Nb2WMoS8 (Pmm2); r2SCAN+D3(BJ); unit-cell parameter a: 3.256 angstrom; b-axis length: 12.17 angstrom; unit cell dimension c: 5.651 angstrom
sodium selenate (Fddd); r2SCAN meta-GGA; unit-cell parameter a: 6.085 angstrom; b-axis length: 10.07 angstrom; unit cell dimension c: 12.54 angstrom; vs experiment: a = 6.099, b = 10.163, c = 12.59 Å (diffraction, on the paper's own axes)
La4Se3S (Pm-3m), N substituting for S, 1 in 4; DFT (PBE); unit-cell parameter a: 6.031 angstrom; average of the 6 shortest interatomic distances from the doping site: 2.726 angstrom; relative change in mean atomic volume: -1.170 %
TiWO5 (Pmn21); DFT (PBEsol); unit-cell parameter a: 3.779 angstrom; b-axis length: 3.865 angstrom; unit cell dimension c: 12.53 angstrom; theoretical density: 5.659 g cm⁻³; nearest-neighbor distance averaged over all atoms: 1.803 angstrom; closest atom–atom distance: 1.694 angstrom
InGa4As5 (Cm), substitutional tin on the gallium site (site 3 of 4), 1 in 12; DFT (PBE); unit-cell parameter a: 7.250 angstrom; b-axis length: 4.181 angstrom; unit cell dimension c: 17.04 angstrom; average of the 4 shortest interatomic distances from the doping site: 2.692 angstrom; relative change in mean atomic volume: 2.388 %
ZrCoBi (F-43m), Pb substituting for Bi, 1 in 8; DFT (PBEsol); unit-cell parameter a: 6.142 angstrom; average of the 4 shortest interatomic distances from the doping site: 2.678 angstrom; relative change in mean atomic volume: 0.132 %
Nb2CP (P63/mmc), substitutional tantalum on the niobium site, 1 in 16; r2SCAN meta-GGA; unit-cell parameter a: 3.306 angstrom; unit cell dimension c: 11.52 angstrom; average of the 3 shortest interatomic distances from the doping site: 2.210 angstrom; relative change in mean atomic volume: -0.094 %
ZnBi2SnO6 (R3); DFT (PBEsol); unit-cell parameter a: 5.712 angstrom; unit cell dimension c: 14.20 angstrom
Ba2ScTaO6 (Pmm2), Cl substituting for O (site 1 of 5), 1 in 24; DFT (PBEsol); unit-cell parameter a: 4.229 angstrom; b-axis length: 8.244 angstrom; unit cell dimension c: 4.075 angstrom; average of the 2 shortest interatomic distances from the doping site: 2.458 angstrom; relative change in mean atomic volume: 2.802 %
Cd5ZnSe6 (R3), substitutional aluminum on the cadmium site (site 2 of 3), 1 in 10; DFT (PBEsol); unit-cell parameter a: 7.345 angstrom; unit cell dimension c: 20.77 angstrom; average of the 4 shortest interatomic distances from the doping site: 2.451 angstrom; relative change in mean atomic volume: -0.058 %
ε-Au3In; DFT (PBEsol); unit-cell parameter a: 4.711 angstrom; b-axis length: 5.927 angstrom; unit cell dimension c: 5.127 angstrom; theoretical density: 16.37 g cm⁻³; nearest-neighbor distance averaged over all atoms: 2.899 angstrom; closest atom–atom distance: 2.895 angstrom; vs experiment: a = 4.746, b = 5.864, c = 5.168 Å (diffraction, on the paper's own axes)
CaMg4O5 (R-3m); DFT (PBEsol); unit-cell parameter a: 3.058 angstrom; unit cell dimension c: 37.58 angstrom
Fe2Ni (Immm), substitutional zinc on the nickel site, 1 in 9; DFT (PBEsol); unit-cell parameter a: 2.509 angstrom; b-axis length: 3.408 angstrom; unit cell dimension c: 7.803 angstrom; average of the 12 shortest interatomic distances from the doping site: 2.525 angstrom; relative change in mean atomic volume: 0.551 %
M'-yttrium tantalate (P2/c), substitutional fluorine on the oxygen site (4-fold site), 1 in 16; DFT (PBE); unit-cell parameter a: 5.181 angstrom; b-axis length: 5.539 angstrom; unit cell dimension c: 5.342 angstrom; average distance from the dopant atom to the nearest neighboring atom: 2.178 angstrom; relative change in mean atomic volume: 0.889 %
BiPd (P63/mmc); DFT (PBE); unit-cell parameter a: 4.326 angstrom; unit cell dimension c: 5.741 angstrom; theoretical density: 11.26 g cm⁻³; nearest-neighbor distance averaged over all atoms: 2.875 angstrom; closest atom–atom distance: 2.870 angstrom; vs experiment: a = 4.23, c = 5.69 Å (sobolevskite), density 11.88 g/cm³ (sobolevskite, X-ray density)
Ni3CuSn2 (P-6m2); DFT (PBE); unit-cell parameter a: 4.323 angstrom; unit cell dimension c: 5.363 angstrom; theoretical density: 9.127 g cm⁻³; nearest-neighbor distance averaged over all atoms: 2.555 angstrom; closest atom–atom distance: 2.496 angstrom
Sc2InGaO6 (R3), substitutional tin on the gallium site, 1 in 4; DFT (PBEsol); unit-cell parameter a: 5.319 angstrom; unit cell dimension c: 14.20 angstrom; average of the 6 shortest interatomic distances from the doping site: 2.105 angstrom; relative change in mean atomic volume: 2.305 %
W2SSe3 (P3m1), substitutional nitrogen on the selenium site (site 2 of 3), 1 in 12; rev-vdW-DF2; unit-cell parameter a: 3.247 angstrom; unit cell dimension c: 12.88 angstrom; average of the 3 shortest interatomic distances from the doping site: 2.017 angstrom; relative change in mean atomic volume: -1.607 %
In3AlN4 (Pm); DFT (PBE); unit-cell parameter a: 5.602 angstrom; b-axis length: 3.444 angstrom; unit cell dimension c: 6.012 angstrom; theoretical density: 6.119 g cm⁻³; nearest-neighbor distance averaged over all atoms: 2.038 angstrom; average nearest-neighbor distance around Al (CN = 4): 1.960 angstrom
Zr2SSe2Te (P3m1), substitutional bismuth on the selenium site (site 4 of 4), 1 in 12; r2SCAN+D3(BJ); unit-cell parameter a: 3.749 angstrom; unit cell dimension c: 25.87 angstrom; average of the 3 shortest interatomic distances from the doping site: 2.975 angstrom; relative change in mean atomic volume: 0.260 %
GaAl4As5 (I-4); DFT (PBEsol); unit-cell parameter a: 8.990 angstrom; unit cell dimension c: 5.686 angstrom; theoretical density: 3.991 g cm⁻³; nearest-neighbor distance averaged over all atoms: 2.461 angstrom; closest atom–atom distance: 2.460 angstrom
bismuth monotelluride (P-3m1); PBE+D3(BJ); unit-cell parameter a: 4.419 angstrom; unit cell dimension c: 23.90 angstrom; vs experiment: a = 6.47 Å (298 K)
marcasite iron disulfide (Pnnm), substitutional cobalt on the iron site, 1 in 8; DFT (PBEsol); unit-cell parameter a: 4.383 angstrom; b-axis length: 5.338 angstrom; unit cell dimension c: 3.352 angstrom; average of the 6 shortest interatomic distances from the doping site: 2.227 angstrom; relative change in mean atomic volume: 0.674 %
CrReO4 (P-43m); DFT (PBEsol); unit-cell parameter a: 4.319 angstrom
InAl2N3 (Cm), substitutional germanium on the aluminum site (site 4 of 4), 1 in 12; DFT (PBE); unit-cell parameter a: 12.14 angstrom; b-axis length: 3.257 angstrom; unit cell dimension c: 7.772 angstrom; average of the 4 shortest interatomic distances from the doping site: 1.930 angstrom; relative change in mean atomic volume: 1.146 %
TiCo2Al (P4/mmm); DFT (PBEsol); unit-cell parameter a: 2.931 angstrom; unit cell dimension c: 5.609 angstrom; theoretical density: 6.641 g cm⁻³; nearest-neighbor distance averaged over all atoms: 2.500 angstrom; closest atom–atom distance: 2.498 angstrom
InAlP2 (P3m1), Si substituting for Al, 1 in 9; DFT (PBE); unit-cell parameter a: 4.042 angstrom; unit cell dimension c: 6.645 angstrom; average of the 4 shortest interatomic distances from the doping site: 2.365 angstrom; relative change in mean atomic volume: -0.139 %
AlGaP2 (P-4m2), Se substituting for P, 1 in 16; DFT (PBEsol); unit-cell parameter a: 3.858 angstrom; unit cell dimension c: 5.489 angstrom; average of the 4 shortest interatomic distances from the doping site: 2.528 angstrom; relative change in mean atomic volume: 0.615 %
Mo2SSe3 (P-3m1); PBE+D3(BJ); unit-cell parameter a: 3.242 angstrom; unit cell dimension c: 25.11 angstrom
MnP-type palladium monogermanide; DFT (PBE); unit-cell parameter a: 5.834 angstrom; b-axis length: 3.586 angstrom; unit cell dimension c: 6.329 angstrom; theoretical density: 8.982 g cm⁻³; nearest-neighbor distance averaged over all atoms: 2.517 angstrom; closest atom–atom distance: 2.517 angstrom; vs experiment: a = 5.8, b = 3.5 Å (powder, X-ray diffraction, on the paper's own axes)
HfZrTi2W8 (P3m1), substitutional niobium on the titanium site (next to 1 Hf, 3 Ti and 12 W), 16.7% Nb; DFT (PBE); unit-cell parameter a: 5.382 angstrom; unit cell dimension c: 8.620 angstrom; average of the 16 shortest interatomic distances from the doping site: 3.156 angstrom; relative change in mean atomic volume: 0.058 %
2H-tantalum disulfide; PBE+D3(BJ); unit-cell parameter a: 3.301 angstrom; unit cell dimension c: 12.03 angstrom; vs experiment: a = 3.315, c = 12.06 Å (powder XRD)